DFT results

NaCl-type ScAs, (001) slab, 10.8 Å film; r2SCAN meta-GGA; calculated band-gap energy 0.00 eV [experiment: bulk ScAs (Fm-3m): band gap = 0 eV (metallic, no gap)]
Rb2AgNbSe4 (Fddd), (100) surface, 7.5 Å film; SCAN+rVV10; calculated band-gap energy 0.00 eV
YAu2In (P63/mmc, no. 194); DFT (PBEsol); calculated band-gap energy 0.00 eV
Bi2AsTe (R-3m, no. 166); HISS; calculated band-gap energy 0.00 eV
Fe5Ni (C2/m, no. 12), (010) slab, 14.6 Å film; HSE03 (remark: not the ground state); calculated band-gap energy 0.00 eV
AuCuIn2Te4 (C2, no. 5); HSE06 hybrid DFT; calculated band-gap energy 0.55 eV
TaFe2Pt (I-4m2, no. 119), (100) slab, 7.4 Å film; HSE06 hybrid DFT; calculated band-gap energy 0.00 eV
Ir2Ni (Immm, no. 71), (110) slab, 13.0 Å film; r2SCAN meta-GGA; calculated band-gap energy 0.00 eV
Sc3S2 (R-3m, no. 166); HSE06 hybrid DFT; calculated band-gap energy 0.00 eV
Ga4N3As (Cm, no. 8), (010) slab, 8.4 Å film; HSEsol; calculated band-gap energy 1.45 eV
LaYRuCu, (110) film, about 7 Å thick, with Au for the outermost Cu; r2SCAN meta-GGA; calculated band-gap energy 0.00 eV
Ca3SO5 (Imm2, no. 44); HSE06 hybrid DFT; calculated band-gap energy 3.38 eV
FeCo4Al5 (P4/mmm, no. 123); OFR2; calculated band-gap energy 0.00 eV
BeCdHgTe3 (Cm, no. 8), (010) slab, 8.7 Å film; HSE06 hybrid DFT; calculated band-gap energy 2.15 eV
MgLu2Ge2 (P4/mbm, no. 127), (100) slab, 14.1 Å film; HSE06 hybrid DFT; calculated band-gap energy 0.00 eV
Ru2AgCu3 (Amm2, no. 38); BLYP; calculated band-gap energy 0.00 eV